DFT results

At the r²SCAN+SOC level, Ra2LaMoO6 (Fm-3m) (-0.5% biaxial strain in the (001) plane) shows a N(E) within ~0.2 eV of EF of 0.417 states/eV per atom, a strain energy of 0.751 meV per atom and a half-trace of the in-plane stress tensor (compression negative) of -1.471 GPa.
At the r²SCAN level, Rb2PdF5 (P4/mmm, tetragonal) ((100) plane strained biaxially by +2.4%) shows a lowest ω_opt(Γ) (< 0 if imaginary) of 44.97 cm-1.
At the HISS level, Sb2Te3 (P21/m) shows a calculated band gap of 0.4 eV. In the lab, Sb2Te3 (R-3m) shows a band gap of 0.28 eV.
At the PET-OMAD-S+D3(BJ) (machine-learned potential) level, anatase HfO2 (I4_1/amd, tetragonal) shows a volume per atom of 14 A^3/atom. Experiment gives HfO2 (P21/c) a volume of 11.53 Å³/atom (diffraction).
According to HSE, Ti6Nb2VZn3 (Cmmm, orthorhombic) has a calculated band gap of 0.0 eV.
According to SevenNet-l3i5 (machine-learned potential), Ni2AuIn (P4/mmm, tetragonal) has an E_form of -0.1 eV/atom.
At the WC level, Ti4TaCo3 (P4/mmm, tetragonal) shows a N(E) within ~0.2 eV of EF of 1.043 states/eV per atom.
According to r²SCAN, MgHfRhGa (F-43m, cubic) has a volume per atom of 17 A^3/atom.
According to HSE, CuNiGe3O8 (Cm, monoclinic) ((100) plane strained biaxially by -1.5%) (remark: without LO-TO splitting) has a highest phonon wavenumber at q = 0 (without LO–TO splitting) of 777 cm-1.
At the HSE06+D3(BJ) level, Si2STeSe2 (Cm, monoclinic) shows a volume per atom of 27 A^3/atom.
According to PET-OMAD-S+D3(BJ) (machine-learned potential), In4GaSb5 (Imm2) has a lowest ω_opt(Γ) (< 0 if imaginary) of 35.97 cm-1, a Tr(κL)/3 at 300 K of 6.826 W/(m·K) and an isotropic average of the lattice thermal conductivity tensor at 300 K in the absence of isotopic disorder of 6.853 W/(m·K).
At the HSE level, GaAl2BN4 (P3m1, trigonal) shows an E_form of -0.9 eV/atom.
According to HSE, ZrAl2 (P6/mmm) (-1.5% uniaxial strain along [1-100]) has a lowest ω_opt(Γ) (< 0 if imaginary) of 148.6 cm-1.
According to r²SCAN+D3(BJ)-ATM, CaMg2CdO4 (Cmmm, orthorhombic) has a highest phonon frequency at q = 0 for the cell used in the calculation of 592.0 cm-1 and a mixing enthalpy with respect to Cmmm Mg3CdO4 and Cmmm Ca3CdO4 of 111.0 meV per atom.
According to r²SCAN, LuSb2O4Cl (P4/mmm, tetragonal) ((100) plane strained biaxially by +2.4%) has a volume per atom of 16 A^3/atom.
At the GGA-PBEsol level, Ca3TaN3 (Cmcm, orthorhombic) shows an E_form of -1.1 eV/atom.